With r2SCAN, we obtain for orthorhombic In<sub>2</sub>GaS<sub>3</sub> [Immm, no. 71] a crystal density of 5.137 g/cm^3, a mean distance to the closest neighbouring atom of 2.714 Å, a lattice constant a of 3.852 Å, a lattice parameter b of 5.663 Å, a unit cell dimension c of 11.72 Å and a mean S-site bond distance (CN = 6) of 2.774 Å. Calculations on Cd2HgF6 [C2/c] with PBEsol yield a crystal density of 7.387 g/cm^3, a mean distance to the closest neighbouring atom of 2.340 Å, a lattice constant a of 6.671 Å, a lattice parameter b of 11.56 Å, a unit cell dimension c of 6.670 Å and a lattice parameter β (conventional cell) of 109.4 degrees. Calculations on rhombohedral Ga<sub>4</sub>AlIn<sub>3</sub>P<sub>8</sub> [R3m, no. 160] with LDA yield a crystal density of 4.330 g/cm^3, a mean distance to the closest neighbouring atom of 2.370 Å, a lattice constant a of 7.858 Å, a unit cell dimension c of 19.33 Å and a mean P-site bond distance (CN = 4) of 2.411 Å. Experiment gives AgTaO3 (perovskite type) a density of 9.244 g/cm³ (X-ray cell volume). Calculations on rhombohedral silver tantalate (AgTaO<sub>3</sub>) [R-3c, no. 167] with PBEsol yield a crystal density of 9.343 g/cm^3, a mean distance to the closest neighbouring atom of 2.066 Å, a lattice constant a of 5.478 Å, a unit cell dimension c of 13.82 Å and a mean Ag-site bond distance (CN = 6) of 2.590 Å. Calculations on CsCl-type lithium auride with PBE yield a crystal density of 10.90 g/cm^3, a mean distance to the closest neighbouring atom of 2.722 Å, a lattice constant a of 3.143 Å and a minimum nearest-neighbour distance for Au of 2.722 Å. Experimentally, MgSe (P63mc) has a = 4.145, c = 6.723 Å (hexagonal). Experimentally, MgSe (rock salt, Fm-3m) has a density of 4.2 g/cm³. With PBE, we obtain for B4 magnesium selenide a crystal density of 3.188 g/cm^3, a mean distance to the closest neighbouring atom of 2.593 Å, a lattice constant a of 4.255 Å, a unit cell dimension c of 6.861 Å and a mean Mg-site bond distance (CN = 4) of 2.595 Å. With PBEsol, we obtain for MnPdF4 [Cmmm] a crystal density of 4.983 g/cm^3, a mean distance to the closest neighbouring atom of 2.036 Å, a lattice constant a of 6.983 Å, a lattice parameter b of 7.028 Å, a unit cell dimension c of 3.224 Å and a mean Pd-site bond distance (CN = 6) of 2.220 Å. Calculations on BaAu2PAs [I4mm] with PBEsol yield a crystal density of 9.731 g/cm^3, a mean distance to the closest neighbouring atom of 2.639 Å, a lattice constant a of 4.601 Å, a unit cell dimension c of 10.27 Å and a mean Au-site bond distance (CN = 4) of 2.693 Å. With PBEsol, we obtain for rhombohedral BAl<sub>7</sub>P<sub>8</sub> [R3m, no. 160] a crystal density of 2.394 g/cm^3, a mean distance to the closest neighbouring atom of 2.290 Å, a lattice constant a of 3.790 Å, a unit cell dimension c of 74.84 Å and a mean B-site bond distance (CN = 4) of 2.193 Å. When Rb2PtBr6 (Fm-3m) is measured, a = 10.41 Å (K2PtCl6 type, cubic, X-ray powder diffraction). Calculations on vacancy-ordered double perovskite Rb2PtBr6 [Fm-3m] with PBE yield a crystal density of 4.520 g/cm^3, a mean distance to the closest neighbouring atom of 2.794 Å, a lattice constant a of 10.75 Å and a mean Rb-site bond distance (CN = 12) of 3.805 Å. With PBE+D3(BJ), we obtain for trigonal In<sub>4</sub>TeSe<sub>2</sub>S [P3m1, no. 156] (remark: doubtful) a crystal density of 5.397 g/cm^3. With PBEsol, we obtain for orthorhombic W<sub>2</sub>Ta<sub>2</sub>Si<sub>3</sub>Ge [Pmm2, no. 25] a crystal density of 12.04 g/cm^3, a mean distance to the closest neighbouring atom of 2.567 Å, a lattice constant a of 3.020 Å, a lattice parameter b of 7.725 Å, a unit cell dimension c of 5.242 Å and a mean Ta-site bond distance (CN = 12) of 2.835 Å. Calculations on trigonal InGa<sub>3</sub>Te<sub>4</sub> [P3m1, no. 156] with PBE+D3(BJ) yield a crystal density of 5.547 g/cm^3, a mean distance to the closest neighbouring atom of 2.629 Å, a lattice constant a of 4.129 Å, a unit cell dimension c of 16.91 Å and a mean Te-site bond distance (CN = 3) of 2.727 Å. With PBE, we obtain for tetragonal Na<sub>3</sub>NbO<sub>8</sub> [I-42m, no. 121] a crystal density of 3.075 g/cm^3, a mean distance to the closest neighbouring atom of 1.772 Å, a lattice constant a of 6.229 Å, a unit cell dimension c of 8.070 Å and a first-shell ⟨d⟩ at the Na site of 2.523 Å. Experiment gives In (face-centred tetragonal, I4/mmm) a density of 7.31 g/cm³ (293 K). Calculations on In [Im-3m] with PBEsol yield a crystal density of 7.471 g/cm^3, a mean distance to the closest neighbouring atom of 3.212 Å, a lattice constant a of 3.709 Å and a mean In-site bond distance (CN = 8) of 3.212 Å. With PBEsol, we obtain for hexagonal CoNi<sub>4</sub>Pd<sub>5</sub> [P-6m2, no. 187] a crystal density of 10.76 g/cm^3, a mean distance to the closest neighbouring atom of 2.588 Å, a lattice constant a of 2.653 Å and a mean Pd-site bond distance (CN = 12) of 2.623 Å. Calculations on CuAu-ordered InGaP<sub>2</sub> with PBEsol yield a crystal density of 4.521 g/cm^3, a mean distance to the closest neighbouring atom of 2.417 Å, a lattice constant a of 3.989 Å, a unit cell dimension c of 5.691 Å and a mean P-site bond distance (CN = 4) of 2.452 Å. As measured, Se (hexagonal chains, P3121) at ambient pressure has a density of 4.81 g/cm³ (298 K). Calculations on orthorhombic elemental selenium (Se) [Pbam, no. 55] (P = 1 GPa) with r2SCAN yield a crystal density of 5.231 g/cm^3, a mean distance to the closest neighbouring atom of 2.382 Å and a minimum nearest-neighbour distance for Se of 2.382 Å. Calculations on trigonal WReS<sub>3</sub>Se [P3m1, no. 156] with PBE+D3(BJ) yield a crystal density of 8.476 g/cm^3, a mean distance to the closest neighbouring atom of 2.422 Å, a lattice constant a of 3.177 Å, a unit cell dimension c of 24.43 Å and a mean W-site bond distance (CN = 6) of 2.440 Å. With PBE+D3(BJ), we obtain for trigonal SbBP<sub>2</sub> [P3m1, no. 156] a crystal density of 4.864 g/cm^3, a mean distance to the closest neighbouring atom of 2.229 Å, a lattice constant a of 3.404 Å, a unit cell dimension c of 19.85 Å and a first-shell ⟨d⟩ at the Sb site of 2.822 Å. Measurements on Cu2Al3 (P-3m1) find a = 4.106, c = 5.094 Å (powder). Calculations on trigonal Cu<sub>2</sub>Al<sub>3</sub> [P-3m1, no. 164] with r2SCAN yield a crystal density of 4.758 g/cm^3, a mean distance to the closest neighbouring atom of 2.456 Å, a lattice constant a of 4.099 Å, a unit cell dimension c of 4.990 Å and a mean Cu-site bond distance (CN = 11) of 2.608 Å. With r2SCAN, we obtain for tetragonal SrAgSH [P4/nmm, no. 129] a crystal density of 5.096 g/cm^3, a mean distance to the closest neighbouring atom of 2.582 Å, a lattice constant a of 4.068 Å, a unit cell dimension c of 8.998 Å and a mean H-site bond distance (CN = 4) of 2.474 Å. With rev-vdW-DF2, we obtain for GeBi3SbS7 [P3m1] a crystal density of 5.860 g/cm^3, a mean distance to the closest neighbouring atom of 2.748 Å, a lattice constant a of 3.975 Å, a unit cell dimension c of 21.66 Å and a first-shell ⟨d⟩ at the S site of 2.823 Å. In experiments on CaTiO3 (orthorhombic, Pnma), the density is 4.1 g/cm³. Calculations on tetragonal calcium titanium trioxide (CaTiO<sub>3</sub>) [P4mm, no. 99] with LDA yield a crystal density of 4.009 g/cm^3, a mean distance to the closest neighbouring atom of 1.965 Å, a lattice constant a of 3.783 Å, a unit cell dimension c of 3.935 Å and a mean Ca-site bond distance (CN = 8) of 2.555 Å.